According to PBE+U, F12MoNi3 (I4/mmm) has a largest local spin magnetic moment μ_spin of 1.850 Bohr magnetons. At the GGA-PBE level, BiFeMnO6Sr (R3) (uniaxially strained by -1.5% along [0001]) shows a largest local spin magnetic moment μ_spin of 3.810 Bohr magnetons, a strain energy Es of 1.694 meV/atom and a tension-positive uniaxial stress of -2.770 GPa. According to PBE+U, CrCu4Mn3O8 (R-3m) has a largest local spin magnetic moment μ_spin of 4.180 Bohr magnetons. At the PBE+U level, MnNaO4Sb (P4322) shows a largest local spin magnetic moment μ_spin of 4.600 Bohr magnetons. According to PBE+U, Cr4Fe5O16Zn3 (C222) has a largest local spin magnetic moment μ_spin of 4.300 Bohr magnetons. At the r²SCAN level, CoK5O4 (Pmn21) shows a largest local spin magnetic moment μ_spin of 2.880 Bohr magnetons. Measurements on MnGeO3 (R-3) find an ordered moment of 4.6 μB (for Mn, at 4.2 K, by neutron diffraction, on a powder). At the LDA level, manganese metagermanate ilmenite shows a largest local spin magnetic moment μ_spin of 4.317 Bohr magnetons. According to r²SCAN, C2Li2MnO6 (P21/c) has a largest local spin magnetic moment μ_spin of 4.570 Bohr magnetons. According to WC, MgNiO2 (R-3m) has a largest local spin magnetic moment μ_spin of 1.568 Bohr magnetons. At the HSE level, CoF6Ti (Fm-3m) ((001) plane strained biaxially by -3%) (remark: not the ground state) shows a largest local spin magnetic moment μ_spin of 2.596 Bohr magnetons. Experiment gives FeBr3 (R-3) an ordered moment of 4.9 μB (single crystal, for Fe, 4.8 K, single-crystal neutron diffraction). At the LDA+U level, iron(III) bromide (R-3) shows a largest local spin magnetic moment μ_spin of 3.940 Bohr magnetons. At the PBE+U level, CsO3RbV (Cmce) shows a largest local spin magnetic moment μ_spin of 0.930 Bohr magnetons. According to GGA-PBEsol, CoFeO6Sb2 (R3) has a largest local spin magnetic moment μ_spin of 3.634 Bohr magnetons. Measurements on unstrained BiFeO3 (rhombohedrally distorted perovskite, R3c) find an ordered moment of 4.11 μB (single crystal, for Fe). According to HSEsol, bismuth ferrite (R3c) ((10-10) plane strained biaxially by +2%) has a largest local spin magnetic moment μ_spin of 3.953 Bohr magnetons. According to PBE+U, BaCoMn2O6 (C2/m) has a largest local spin magnetic moment μ_spin of 3.600 Bohr magnetons. According to PBE+U, potassium hexafluoromanganate(IV) (P63mc) has a largest local spin magnetic moment μ_spin of 2.970 Bohr magnetons.